Calculated properties

compound, space group, system, functional, result, experiment
orthorhombic MnFeSeTe, "Pmm2, orthorhombic", -, rev-vdW-DF2, unit-cell edge length a 3.579 Å; unit-cell parameter b 3.603 Å; cell length c 6.129 Å; D_calc 6.667 g/cc; ⟨dNN⟩ 2.435 Å, -
orthorhombic hafnium oxide HfO2, "Pca21, orthorhombic", -1.6% uniaxial strain along [010], DFT-PBEsol, unit-cell edge length a 5.233 Å; unit-cell parameter b 4.918 Å; cell length c 5.041 Å; D_calc 10.78 g/cc; ⟨dNN⟩ 2.045 Å; shortest Hf–X distance (X in the first shell) 2.015 Å, unstrained HfO2 (phase not stated): density 10.01 g/cm³
trigonal Ge2SbGaTe5, "P3m1, trigonal", -1.5% biaxial strain in the (0001) plane, rev-vdW-DF2, unit-cell edge length a 4.132 Å; cell length c 17.04 Å; D_calc 6.424 g/cc; ⟨dNN⟩ 2.912 Å; shortest Sb–X distance (X in the first shell) 2.991 Å; longest Sb bond length in the first coordination shell 3.171 Å, -
orthorhombic Si5C3Ge2, "Imm2, orthorhombic", -, DFT-PBE, unit-cell edge length a 3.159 Å; unit-cell parameter b 18.41 Å; cell length c 4.696 Å; D_calc 3.913 g/cc; ⟨dNN⟩ 2.014 Å; shortest C–X distance (X in the first shell) 1.916 Å, -
C14 TiMn2, -, -1.5% uniaxial strain along [1-100], DFT-PBEsol, unit-cell edge length a 4.632 Å; cell length c 7.739 Å; D_calc 7.202 g/cc; ⟨dNN⟩ 2.415 Å; shortest Ti–X distance (X in the first shell) 2.695 Å; longest Ti bond length in the first coordination shell 2.894 Å, "unstrained TiMn2 (MgZn2 type (C14), P63/mmc): a = 4.81, c = 7.88 Å"
monoclinic Nb2AsP, "Cm, monoclinic", +1% uniaxial strain along [100], DFT-PBE, unit-cell edge length a 12.19 Å; unit-cell parameter b 3.389 Å; cell length c 6.829 Å; D_calc 7.159 g/cc; ⟨dNN⟩ 2.564 Å; shortest Nb–X distance (X in the first shell) 2.534 Å, -
trigonal indium aluminum gallium nitride In3AlGa2N6, "P31m, trigonal", -, DFT-PBEsol, unit-cell edge length a 5.781 Å; cell length c 5.481 Å; D_calc 6.227 g/cc; ⟨dNN⟩ 1.969 Å, -
tetragonal barium indium oxide Ba3In2O6, "I4/mmm, tetragonal", -, DFT-PBEsol, unit-cell edge length a 4.186 Å; D_calc 6.527 g/cc; ⟨dNN⟩ 2.240 Å, "a = 4.187, c = 21.704 Å (diffraction)"
InAlO3, R3c, +2% biaxial strain in the (0001) plane, DFT-PBE, unit-cell edge length a 5.303 Å; cell length c 13.34 Å; D_calc 5.821 g/cc; ⟨dNN⟩ 1.973 Å; shortest In–X distance (X in the first shell) 2.153 Å; longest In bond length in the first coordination shell 2.318 Å, -
trigonal intermetallic CoAg, "P3m1, trigonal", -0.5% biaxial strain in the (0001) plane, DFT-PBEsol, unit-cell edge length a 2.668 Å; cell length c 8.828 Å; D_calc 10.18 g/cc; ⟨dNN⟩ 2.518 Å; shortest Ag–X distance (X in the first shell) 2.668 Å; longest Ag bond length in the first coordination shell 2.936 Å, -
B2 YZn, Pm-3m, +1% biaxial strain in the (111) plane, DFT-PBEsol, unit-cell edge length a 3.537 Å; D_calc 5.790 g/cc; ⟨dNN⟩ 3.032 Å; shortest Zn–X distance (X in the first shell) 3.032 Å; longest Zn bond length in the first coordination shell 3.074 Å; ε⊥ (normal to the (111) plane) -0.530 %, "unstrained YZn (CsCl type, Pm-3m): a = 3.577 Å (298 K)"
tetragonal barium titanium tin oxide Ba2TiSnO6, "P4mm, tetragonal", -1% biaxial strain in the (001) plane, DFT-PBE, unit-cell edge length a 5.724 Å; cell length c 4.256 Å; D_calc 6.397 g/cc; ⟨dNN⟩ 2.146 Å; shortest Ba–X distance (X in the first shell) 2.863 Å; longest Ba bond length in the first coordination shell 2.996 Å, -
fcc Rh, -, at 15 GPa, DFT-r2SCAN, unit-cell edge length a 3.745 Å; D_calc 13.01 g/cc; ⟨dNN⟩ 2.648 Å; shortest Rh–X distance (X in the first shell) 2.648 Å; longest Rh bond length in the first coordination shell 2.648 Å; relative volume change -4.604 %, "Rh (ccp, Fm-3m) at ambient pressure: density 12.41 g/cm³ (293 K); Rh (fcc, Fm-3m) at ambient pressure: a = 3.8 Å"
trigonal ZrSnS3Te, "P3m1, trigonal", -, PBE+D3(BJ), unit-cell edge length a 3.719 Å; cell length c 24.14 Å; D_calc 4.980 g/cc; ⟨dNN⟩ 2.634 Å; shortest Te–X distance (X in the first shell) 2.911 Å; longest Te bond length in the first coordination shell 2.921 Å, -
orthorhombic sodium thallium zinc chloride NaTlZn2Cl6, "Pmm2, orthorhombic", at 5 GPa, DFT-PBEsol, unit-cell edge length a 4.696 Å; unit-cell parameter b 9.384 Å; cell length c 4.711 Å; D_calc 4.566 g/cc; ⟨dNN⟩ 2.497 Å; average of the 2 shortest interatomic distances from the Cl site 2.351 Å, -
orthorhombic Ba2SiO4, Pnma, +0.75% biaxial strain in the (010) plane, DFT-PBEsol, unit-cell edge length a 7.513 Å; unit-cell parameter b 5.720 Å; cell length c 10.27 Å; D_calc 5.518 g/cc; ⟨dNN⟩ 1.930 Å; shortest Ba–X distance (X in the first shell) 2.615 Å, "Ba2SiO4 (Pnma): a = 7.513, b = 5.772, c = 10.225 Å (diffraction, on the paper's own axes); unstrained Ba2SiO4 (Pnma): density 5.48 g/cm³ (Eu2+-activated phosphor)"
ThIr2, Fd-3m, -, DFT-PBEsol, unit-cell edge length a 7.617 Å; D_calc 18.53 g/cc; ⟨dNN⟩ 2.848 Å, a = 7.664 Å (C15)
rhombohedral magnesium zinc oxide MgZnO2, "R-3m, rhombohedral", +0.8% biaxial strain in the (0001) plane, DFT-PBEsol, unit-cell edge length a 3.031 Å; cell length c 14.55 Å; D_calc 5.237 g/cc; ⟨dNN⟩ 2.120 Å; shortest Zn–X distance (X in the first shell) 2.148 Å; longest Zn bond length in the first coordination shell 2.148 Å, -
fcc Ni, -, -, DFT-PBEsol, unit-cell edge length a 3.463 Å; D_calc 9.389 g/cc; ⟨dNN⟩ 2.449 Å, "a = 3.52 Å (cubic, 300 K), density 8.9 g/cm³ (fcc, 298 K)"
orthorhombic GeSi15, "Amm2, orthorhombic", -0.8% biaxial strain in the (010) plane, DFT-PBEsol, unit-cell edge length a 3.831 Å; unit-cell parameter b 7.755 Å; cell length c 21.60 Å; D_calc 2.556 g/cc; ⟨dNN⟩ 2.347 Å; shortest Si–X distance (X in the first shell) 2.343 Å, -
trigonal intermetallic WMo2, "P-3m1, trigonal", -, DFT-PBEsol, unit-cell edge length a 4.438 Å; cell length c 2.720 Å; D_calc 13.45 g/cc; ⟨dNN⟩ 2.716 Å; shortest W–X distance (X in the first shell) 2.719 Å; longest W bond length in the first coordination shell 2.720 Å, -
trigonal HfSnS2Se2, "P3m1, trigonal", +1.5% biaxial strain in the (0001) plane, PBE+D3(BJ), unit-cell edge length a 3.762 Å; cell length c 11.79 Å; D_calc 5.970 g/cc; ⟨dNN⟩ 2.624 Å; shortest S–X distance (X in the first shell) 2.557 Å; longest S bond length in the first coordination shell 2.614 Å, -
siderite (FeCO3), "R-3c, rhombohedral", spins alternating (0001) planes, DFT-PBEsol, unit-cell edge length a 4.662 Å; cell length c 14.98 Å; D_calc 4.094 g/cc; ⟨dNN⟩ 1.457 Å, "FeCO3 (siderite, R-3c): a = 4.72, c = 15.46 Å, density 3.8 g/cm³ (average for mineral)"
monoclinic SiGe5N8, "Pm, monoclinic", +1% biaxial strain in the (001) plane, DFT (LDA), unit-cell edge length a 8.025 Å; unit-cell parameter b 3.074 Å; cell length c 7.929 Å; D_calc 4.951 g/cc; ⟨dNN⟩ 1.808 Å; shortest N–X distance (X in the first shell) 1.731 Å, -